First-principles data

Q: What does HSEsol give for InAlPAs in P3m1?
A: The theoretical band gap is 1.40 eV.

Q: What does DFT (PBE) give for a 2D sheet of BiSbTe3 (in-plane strain: -1%, biaxial)?
A: The electron effective mass is 0.10 electron masses.

Task: estimate the HSE03 result for Ti3Pt3Ge2Si in I-4m2.
Answer: theoretical band gap 1.46 eV

Q: What does PBE+U give for Mg5Tb5Gd4Au4 in P4/mmm?
A: The formation energy is -0.44 eV per atom.

Q: What does LAK give for Au2In6Sn in P-3m1 (+2.4% biaxial strain parallel to (0001)) (remark: doubtful)?
A: The density of states within about 0.4 eV of the Fermi level is 0.315 states/eV per atom.

Q: What does MACE-MPA-0 (machine-learned potential) give for Ni4GeSi3 in Pm?
A: The lowest optical phonon at the zone centre (negative if imaginary) is 132.0 cm⁻¹.

Task: estimate the DFT (PBE) result for TiPtSi in Pnma (+1.2% biaxial strain parallel to (100)).
Answer: energy relative to the unstrained cell 4.137 meV/atom and mean in-plane stress, positive in tension 3.780 GPa

Q: What does PBE+D3 give for Pb2CGe in R3m?
A: The density of states within about 0.2 eV of the Fermi level is 0.386 states/eV per atom and the mean Fermi velocity is 9.097 10⁵ m/s.

Task: estimate the DFT (PBEsol) result for MgGeN2 in P3m1 (-1.5% biaxial strain in the (0001) plane).
Answer: lattice constant a 3.165 Å, lattice constant c 5.423 Å, density 4.411 g/cm³, mean distance to the nearest neighbour 1.873 Å, longest distance from N to its first shell of neighbours 2.148 Å and strain normal to the (0001) plane 0.743 %
Measurements on unstrained MgGeN2 (Pna21) find a density of 4.41 g/cm³ (X-ray density, X-ray powder diffraction).

Q: What does DFT-LDA give for CuBiCl4 in C2/m (remark: doubtful: it relaxed to a cell whose proportions differ from the given one's by over 8%)?
A: The lowest optical phonon at the zone centre (negative if imaginary) is 14.80 cm⁻¹.

Q: What does GFN1-xTB (tight binding) give for wurtzite BP in P63mc (+1% biaxial strain in the (0001) plane)?
A: The lowest optical phonon at the zone centre (negative if imaginary) is 191.4 cm⁻¹.

Q: What does PET-OMAD-S (machine-learned potential) give for FeSi-type ruthenium monosilicide?
A: The shear modulus (Hill average) is 90.72 GPa, the Young's modulus (Hill average) is 236.9 GPa, the elastic constant C11 is 285.0 GPa, the elastic constant C12 is 162.4 GPa and the elastic constant C44 is 118.0 GPa.

Task: estimate the AM05 result for CoCu5Sn6 in R-3 (remark: doubtful: it includes the strain energy of another functional's geometry).
Answer: formation energy -0.05 eV per atom

Q: What does DFT (r2SCAN) give for a 2D sheet of indium(II) selenide (InSe)?
A: The electron affinity is 4.27 eV.

Task: estimate the PW91 result for Mg3Ti2O7 in Cmc21 (+2.4% biaxial strain in the (001) plane).
Answer: hole mass (harmonic mean over directions) 1.097 m_e

Task: estimate the DFT (PBE) result for B19′ NiTi.
Answer: volume 13.8 Å³ per atom
Experiment gives it a volume of 13.69 Å³/atom (diffraction).